Simulation summary

Crystal	Symmetry	System	Theory	Remark	Theoretical electronic band gap [eV]	observed
Ag-Au-Cd-In compound AgAu₆Cd₂In	Pmmm	non-spin-polarized	r2SCAN+rVV10	-	0.00	-
cesium protactinium selenide CsPaSe₃	Cmcm	-	HSEsol	-	2.14	-
Ga₅Ge₂Bi	P2₁/c	-	DFT (r2SCAN)	-	0.00	-
lanthanum technetium oxide La₂Tc₃O₉	P3̄c1	-	r2SCANh	-	2.49	-
silver sulfide Ag₂S	Cmcm	non-spin-polarized	r2SCAN+rVV10	-	1.06	Ag2S (P21/c): band gap = 0.9 eV (300 K)
ordered Cd₀.₂₅Zn₀.₇₅O	I4̄2m	-	hybrid DFT (HSE06)	-	1.89	Cd0.25Zn0.75O (alloy, P63mc): band gap = 2.46 eV (film, near-band-edge luminescence)
LiFe5O4F8	Cmmm	-	r2SCAN+U	-	2.28	-
iron gallium vanadium oxide Fe₂GaVO₆	R3	-	r2SCAN+U	-	0.98	-
strontium mercury sulfide SrHgS₂	R3̄m	-	r2SCAN+rVV10	-	2.43	-
copper scandium oxide CuSc₂O₄	P2₁/c	-	DFT (r2SCAN)	-	1.44	-
Bi₂TeO₆	Cmce	-	hybrid DFT (HSE06)	-	2.84	-
LiAgBeSiS₄	Pc	-	r2SCANh	-	4.04	-
Na₂Ba₂Ag₂Pb₃Bi₂Te₇	P3m1	-	HSE06 with spin-orbit coupling	-	0.28	-
Ga₂GeS	I4̄2d	-	hybrid DFT (HSE06)	-	1.65	-
Hf-Mo-Mn compound Hf₂MoMn₃	P6₃/mmc	-	DFT (r2SCAN)	-	0.00	-
Sr₄ON₂	Cmc2₁	-	DFT (r2SCAN)	-	1.01	-
calcium neodymium copper oxide Ca₂Nd₂Cu₃O₈	I4/mmm	-	r2SCANh	4f levels left out	1.75	-
cobalt scandium vanadium sulfide CoScVS₄	P3	-	r2SCAN+rVV10	-	0.09	-
(NH₄)₂KSiF₇	P2₁2₁2₁	-	hybrid DFT (HSE06)	-	8.69	-
Ru2P2Se	Cmc21	-	r2SCAN+rVV10	-	0.00	-
SbBSeS₃	Cmcm	-	r2SCAN+rVV10	-	0.00	-
manganese iron sulfide MnFe₂S₄	Pmn2₁	-	DFT (r2SCAN)	-	1.07	-
cobalt nickel silicide CoNi₃Si₂	P2₁/m	-	DFT (r2SCAN)	-	0.00	-
Fe2TiO5	Cc	-	hybrid DFT (HSE06)	-	3.39	Fe2TiO5 (pseudobrookite, Cmcm): band gap = 2.3 eV
TlTaS3	Pnma	-	G0W0 with spin-orbit coupling	-	1.13	optical gap = 0.78 eV (at an unstated temperature)
potassium lanthanum nickel nitride KLaNiN₂	R3̄m	-	DFT (r2SCAN)	-	0.70	-
TiO2	P42/nnm	-	DD-r2SCANH	-	5.97	TiO2 (phase not stated): band gap = 3.0 eV (bulk)
barium gallium oxide Ba₂GaO₃	P1̄	-	DFT (r2SCAN)	-	2.94	-
iridium tantalum oxide Ir₃TaO₈	Immm	-	DFT (r2SCAN)	-	0.00	-
bismuth zinc titanium oxide Bi₂ZnTiO₆	Cm	-	G0W0 with spin-orbit coupling	-	2.80	-
strontium gadolinium oxide Sr₂Gd₂O₅	Cmcm	-	DFT (r2SCAN)	-	3.63	-
MoBeB	P63/mmc	-	DFT (r2SCAN)	-	0.00	-